MgS (P6₃mc, no. 186) was studied in PET-MAD-S 1.6 (machine-learned potential), where its volume equals 22.7 Å³/atom. Experiment gives MgS (Fm-3m) a volume of 17.61 Å³/atom (diffraction). Within DFT (LDA), Tl₄O₃ (P2₁/m, no. 11) is found to have a volume of 18.6 Å³/atom. Within DFT-PBEsol, SrB₆ (Pm-3m, no. 221) is found to have a volume of 10.4 Å³/atom. Within PET-OMAD-S (machine-learned potential), Zn4Te3S (P-43m) (-0.8% biaxial strain in the (001) plane) is found to have a volume of 25.5 Å³/atom. Within SCAN, YSc₃AlN₅ (Cm, no. 8) (+0.5% equibiaxial strain in (010)) is found to have a volume of 11.7 Å³/atom. Fe₃NiAsP (Pmc2₁, no. 26) was studied in DFT-PBE, where its volume equals 11.8 Å³/atom. Eu2PdSi3 (P6/mmm) was studied in PBE+U, where its volume equals 22.5 Å³/atom. As measured, Eu2PdSi3 (P6/mmm) has a volume of 21.77 Å³/atom (diffraction). Within DFT-PBEsol, MgCd₂ZnO₄ (Cm, no. 8) is found to have a volume of 14.0 Å³/atom.